{"formula": "SnSbSF3", "sg": "P1", "xc": "HSE06", "computed direct band gap [eV]": 3.48}
{"formula": "BaCaLu2F10", "sg": "I4/mmm", "xc": "HSE06", "computed direct band gap [eV]": 9.05}
{"formula": "Li2Si2O5", "sg": "Ccc2", "xc": "HSE06", "computed direct band gap [eV]": 7.28}
{"formula": "Zn4Si2O7(OH)2·H2O", "sg": "Imm2", "xc": "HSE06", "computed direct band gap [eV]": 5.46}
{"formula": "K2ZnGeS4", "sg": "P4_2/nnm", "xc": "HSE06", "computed direct band gap [eV]": 2.81}
{"formula": "BaGa2O3S", "sg": "Imm2", "xc": "HSE06", "computed direct band gap [eV]": 4.38}
{"formula": "Zn2SeBr2", "sg": "P-4m2", "xc": "HSE06+D3", "computed direct band gap [eV]": 3.28, "density ρ [g/cm³]": 4.75, "energy relative to competing phases [meV atom⁻¹]": 9}
{"formula": "Cs3Na3Bi2", "sg": "R-3m", "xc": "HSE06", "computed direct band gap [eV]": 0.77}
{"formula": "NaNO3", "sg": "R32", "xc": "HSE06", "computed direct band gap [eV]": 5.55}
{"formula": "AgGaSiTe4", "sg": "I-4", "xc": "HSE06", "computed direct band gap [eV]": 2.25}
{"formula": "KNaH2", "sg": "R-3m", "xc": "r²SCAN", "computed direct band gap [eV]": 4.18}
{"formula": "TlPb2BiO4", "sg": "P4mm", "xc": "HSE06", "computed direct band gap [eV]": 1.82, "density ρ [g/cm³]": 8.45, "energy relative to competing phases [meV atom⁻¹]": 34}
{"formula": "AgHgGaTe3", "sg": "Cm", "xc": "HSE06+D3", "computed direct band gap [eV]": 0.49, "density ρ [g/cm³]": 6.86, "energy relative to competing phases [meV atom⁻¹]": 20}
{"formula": "LiRaF3", "sg": "P6_3/mmc", "xc": "HSE06", "computed direct band gap [eV]": 9.36, "computed band gap with SOC [eV]": 9.16}
{"formula": "KNO3", "sg": "C2/c", "xc": "HSE06", "computed direct band gap [eV]": 5.19}
{"formula": "GdFeO3-type NaPaO3", "xc": "HSE06", "computed direct band gap [eV]": 5.08}
{"formula": "K2PtI4", "sg": "P4/mmm", "xc": "HSE06", "computed direct band gap [eV]": 2.31}
{"formula": "MgAl2S4", "sg": "Pnma", "xc": "r²SCAN", "computed direct band gap [eV]": 3.53, "lab value": "band gap 4.14 eV (single crystal, 300 K, optical energy gap)"}
{"formula": "NaSnP", "sg": "P6_3mc", "xc": "HSE06", "computed direct band gap [eV]": 1.80}
{"formula": "HgTeF6", "sg": "R3", "xc": "HSE06", "computed direct band gap [eV]": 4.44}
{"formula": "KInCl4", "sg": "Pnna", "xc": "HSE06", "computed direct band gap [eV]": 5.17}
{"formula": "KNaPdTe2", "sg": "Cmc21", "xc": "HSE06", "computed direct band gap [eV]": 1.82}
{"formula": "K2Hf(BO3)2", "sg": "R-3m", "xc": "HSE06", "computed direct band gap [eV]": 5.84, "computed band gap with SOC [eV]": 5.83}
{"formula": "Pb2GaNbO6", "sg": "Cmc2_1", "xc": "HSE06", "computed direct band gap [eV]": 3.22, "computed band gap with SOC [eV]": 3.19}